First-principles data

We ran r2SCAN+rVV10 on Rb2Bi3 (Fmmm) and found that its volume is 42 Å³ per atom.
We ran r2SCAN+U on Ba7La16Cu4MgPt4O40 (P1) and found that its volume is 16 Å³ per atom.
We ran DFT-PBEsol on rock salt ScSb (Fm-3m) and found that its volume is 24 Å³ per atom. Measurements on it find a volume of 25.14 Å³/atom (diffraction).
When rhombohedral Y4Zn3In (R-3m) is calculated with DFT-r2SCAN, the volume is 24 Å³ per atom.
When tetragonal Y2FeAl4Ge2 (I4/mmm) is calculated with DFT-r2SCAN, the volume is 19 Å³ per atom.
We ran DFT-r2SCAN on Mg2ZnS3 (Cc) and found that its volume is 22 Å³ per atom.
When tetragonal Ca2BeN2 (I4/mmm) is calculated with DFT-r2SCAN, the volume is 14 Å³ per atom.
When triclinic Ca2La3Ag3MgF18 (P1) (non-spin-polarized) is calculated with PBE0, the volume is 14 Å³ per atom.
When orthorhombic Sc3Ge7 (Cmmm) is calculated with r2SCAN+rVV10, the volume is 18 Å³ per atom.
When cubic Pt3O4 (Pm-3n) is calculated with DFT-r2SCAN, the volume is 13 Å³ per atom.
We ran r2SCAN+U on orthorhombic Ba2CuO3 (Immm) and found that its volume is 17 Å³ per atom.
We ran r2SCANh on monoclinic In2V2O7 (C2/m) and found that its volume is 13 Å³ per atom.